Simulation summary

compound; space group; functional; mean atomic volume [Å^3/atom]; experimental value
KSbSe2; No. 13; PET-OMat-S+D3(BJ) (machine-learned potential); 31.4; KSbSe2 (P-1): volume = 30.48 Å³/atom (diffraction)